Simulation summary

With HSE06, we obtain for tetragonal Mg4FeRh5 in P4/mmm a theoretical band gap of 0.00 eV.
Calculations on W2IrRh5 in Amm2 with PBEsol yield a theoretical band gap of 0.00 eV.
With HSE06, we obtain for orthorhombic GaAlAsSb in Pmm2 a theoretical band gap of 1.19 eV.
With HSE06, we obtain for CsCuBr3 in I4/mmm a theoretical band gap of 0.48 eV. Experiment gives CsCuBr3 (orthorhombic, face-sharing octahedral dimers, C2221) a band gap of 1.8 eV (powder, 300 K, diffuse reflectance UV-Vis).
Calculations on a (1 0 0)-oriented surface of orthorhombic TiNb2Mo3 in Cmm2 (9.5 Å slab) with PBEsol yield a theoretical band gap of 0.00 eV.
With HSE06, we obtain for a (1 0 0)-oriented surface of orthorhombic Mg2In5Bi in Pbam (10.2 Å slab) a theoretical band gap of 0.00 eV.
Calculations on a (1 0 0)-oriented surface of tetragonal MgMnP in P4/nmm (7.4 Å slab) with HSEsol yield a theoretical band gap of 0.00 eV.
With HSE03, we obtain for a (10-10)-oriented slab of Fe3Sn (about 9 Å thick, with lead in place of the outermost tin) a theoretical band gap of 0.00 eV.
Calculations on monoclinic Ca2Cu2Ga in C2/c with HSE06 yield a theoretical band gap of 0.00 eV.
With mBEEF, we obtain for a (10-10)-oriented surface of hexagonal MgSc2B6 in P6/mmm (14.0 Å slab) a theoretical band gap of 0.00 eV.
With HSEsol, we obtain for a sheet of In2TeSe in P-3m1 (2 layers) a theoretical band gap of 1.45 eV.
With r2SCAN, we obtain for the (11-20) surface of In3Ga2P4Sb in R3m (6.2 Å film) a theoretical band gap of 0.73 eV.
Calculations on a (1 1 0)-oriented surface of tetragonal TiTa4Mo5 in P4/mmm (6.8 Å slab) with HISS yield a theoretical band gap of 0.00 eV.
With TASK, we obtain for tetragonal Ti2NbCN2 in I4mm a theoretical band gap of 0.00 eV.
Calculations on a (0 0 1)-oriented surface of orthorhombic FeCo5Ga6 in Immm (6.0 Å slab) with HSE06 yield a theoretical band gap of 0.00 eV.
With vdW-DF2, we obtain for a (0 0 1)-oriented surface of tetragonal Ta2AlO6 in P42/mnm (17.9 Å slab) a theoretical band gap of 0.94 eV.
With HSEsol, we obtain for monoclinic Ca2ZnNSb in P21/m a theoretical band gap of 0.78 eV.
Calculations on a (10-10)-oriented surface of hexagonal Sc3MnAl3Si2 in P-62m (17.1 Å slab) with HSE06 (remark: not the ground state) yield a theoretical band gap of 0.00 eV.
With HSE06, we obtain for tetragonal Ba2TaS2Se2 in I4/mmm a theoretical band gap of 0.00 eV.
Calculations on a (11-20)-oriented surface of trigonal Y2RhZn6 in P-3m1 (11.1 Å slab) with HSE06 yield a theoretical band gap of 0.00 eV.
Calculations on tetragonal LaPd4Sn2 in I4/mcm with HISS yield a theoretical band gap of 0.00 eV.
With HSE06, we obtain for a (1 0 0)-oriented surface of tetragonal SrMgAu5 in I-4m2 (14.3 Å slab) a theoretical band gap of 0.00 eV.
Calculations on a (0001)-oriented surface of rhombohedral Ti2Pd2Sn in R-3m (14.2 Å slab) with WC yield a theoretical band gap of 0.00 eV.
With HSE06, we obtain for a (110)-oriented slab of LaAgCu (around 8 Å in thickness, indices relative to the ordered structure's axes) a theoretical band gap of 0.00 eV.